Simulation summary

Task: estimate the DFT-r2SCAN result for MgPdAu₄ (space group C2/m, No. 12).
Answer: states at the Fermi level per eV per atom of its element (Pd 4d) 0.29 and states at the Fermi level per eV per atom of its element (Au 5d) 0.075

Task: estimate the DFT-HSE06 result for C14H18Cl2N2Pd (space group P-1).
Answer: calculated band gap 4.11 eV

Q: What does DFT-r2SCAN give for ScMn2Al10 (space group Cmcm)?
A: The states at the Fermi level is 0.41 per eV per atom.

Task: estimate the DFT-r2SCAN result for Ba2Pd3In5 (space group Ibam).
Answer: mean Bader charge (Ba) 1.28 e, mean Bader charge (Pd) -0.92 e and mean Bader charge (In) 0.04 e

Q: What does r²SCAN + spin-orbit coupling give for PbYAgF6 (space group P-31c)?
A: The valence spin splitting is 0.00 meV, the valence spin splitting coefficient α is 0.00 eV Å, the conduction spin splitting is 0.00 meV and the conduction spin splitting coefficient α is 0.00 eV Å.

Task: estimate the DFT-r2SCAN result for Y₃Co₃Ru (space group Cmcm, No. 63).
Answer: volume 19.1 Å³ per atom

Task: estimate the DFT-HSE06 result for Ba2MnO4 (space group I4/mmm).
Answer: calculated least direct gap 1.88 eV

Task: estimate the DFT-r2SCAN result for PrOs₄B₄ (space group P4₂/n, No. 86).
Answer: electrons per atom (filled shells, Pr 5d) 2.1, band centre from the Fermi level (filled shells, Pr 5d) -2.96 eV, electrons per atom (filled shells, Os 5d) 6.8, band centre from the Fermi level (filled shells, Os 5d) -3.50 eV, electrons per atom (filled shells, B 2p) 2.5 and band centre from the Fermi level (filled shells, B 2p) -4.72 eV

Task: estimate the DFT-r2SCAN result for Ba₂Sr₆IrPt (space group Fm3̄m, No. 225).
Answer: permittivity at 633 nm (ε1) -0.03 and permittivity at 633 nm (ε2) 12

Q: What does DFT-r2SCAN give for Sc₄PtAu₃ (space group Pmmm, No. 47)?
A: The absorption of a small sphere in water (400 to 700 nm) is 28 μm²/μm³ and the absorption of a small sphere in water (700 to 1350 nm) is 7.5 μm²/μm³.

Task: estimate the DFT-r2SCAN result for YHfNi₂Al₄ (space group Amm2, No. 38).
Answer: permittivity at 633 nm (ε1) 0.19 and permittivity at 633 nm (ε2) 23

Q: What does r²SCAN+rVV10 give for CsDyMgCl₆ (space group P312, No. 149)?
A: The energy of formation is -2.48 eV per atom.

Task: estimate the r²SCAN + spin-orbit coupling result for Sc₃O₂F₅ (space group Pnma, No. 62).
Answer: valence spin splitting 0.00 meV, valence spin splitting coefficient α 0.00 eV Å, conduction spin splitting 0.00 meV and conduction spin splitting coefficient α 0.00 eV Å

Task: estimate the DFT-r2SCAN result for MgHfPt₄Zn₂ (space group P4/mmm, No. 123).
Answer: states at the Fermi level per eV per atom of its element (Hf 5d) 0.54, states at the Fermi level per eV per atom of its element (Pt 5d) 0.16 and states at the Fermi level per eV per atom of its element (Zn 3d) 0.005

Q: What does DFT-r2SCAN give for Sr₂Pt₄As₂P (space group I4̄m2, No. 119)?
A: The states at the Fermi level per eV per atom of its element (Sr 4d) is 0.22, the states at the Fermi level per eV per atom of its element (Pt 5d) is 0.82, the states at the Fermi level per eV per atom of its element (As 4s) is 0.023, the states at the Fermi level per eV per atom of its element (As 4p) is 0.54 and the states at the Fermi level per eV per atom of its element (P 3p) is 0.37.

Q: What does DFT-r2SCAN give for GdAgSi (space group P-62m)?
A: The electrons per atom (filled shells, Si 3p) is 3.2 and the band centre from the Fermi level (filled shells, Si 3p) is -2.33 eV.

Q: What does DFT-r2SCAN give for Sc₇Cl₁₀ (heptascandium decachloride) (space group C2/m, No. 12)?
A: The volume is 24.4 Å³ per atom.
As measured, it has a volume of 23.71 Å³/atom (diffraction).

Q: What does DFT-r2SCAN give for Ca₃ZnGa₃ (space group C2/m, No. 12)?
A: The absorption of a small sphere in water (400 to 700 nm) is 22 μm²/μm³ and the absorption of a small sphere in water (700 to 1350 nm) is 6.3 μm²/μm³.

Q: What does DFT-r2SCAN give for Hf₂TaAu (space group P4/mmm, No. 123)?
A: The states at Fermi level with spin-orbit coupling is 0.82 per eV per atom.

Q: What does r²SCAN+U give for KPuTiO6 (space group P-31c)?
A: The quadrupole coupling size (Ti) is 4.00 MHz, the highest NQR line (Ti) is 0.858 MHz, the field gradient Vzz (O) is 4.43 ×10²¹ V/m², the field gradient's asymmetry (O) is 0.46, the quadrupole coupling size (O) is 2.74 MHz and the highest NQR line (O) is 0.792 MHz.

Task: estimate the DFT-r2SCAN result for MnFeAl₂ (space group Pmmm, No. 47).
Answer: shear modulus 79.7 GPa, Young's modulus 194 GPa, Poisson ratio 0.22, density 5.16 g/cm³, hydrostatic bulk modulus 115 GPa and universal anisotropy index 1.1

Q: What does DFT-r2SCAN give for WCoPt₆ (space group C2/m, No. 12)?
A: The bulk modulus is 267 GPa.

Task: estimate the DFT-r2SCAN result for Sr₄Ga₃ (space group P3̄, No. 147).
Answer: nearest neighbours (Ga–Ga) 2.62 Å and nearest neighbours (Sr–Ga) 3.30 Å

Task: estimate the DFT-r2SCAN result for NbV₂Pt (space group P4₂/mmc, No. 131).
Answer: largest spin moment within a sphere 1.13 μB and best other order less best altermagnet -61 meV per magnetic atom